formula	space group	method	volume per atom [Å3/atom]	experiment
CsAu	P2₁3, no. 198	DFT-r2SCAN	40.8	CsAu (Pm-3m): volume = 38.71 Å³/atom (diffraction)
Ti₂TaC	C2/m, no. 12	DFT-r2SCAN	14.5	-
CaCu3Re4O12	Im-3	r²SCAN+U	10.6	-
Cu3MoO6	P-1	DFT-r2SCAN	12.2	-